Benchmark for C4H7BF2N2O2 (P21/c)

Volume. Calculations give 8.95 Å³/atom with r2SCAN+rVV10. In the lab it is 9.56 Å³/atom (120 K, diffraction).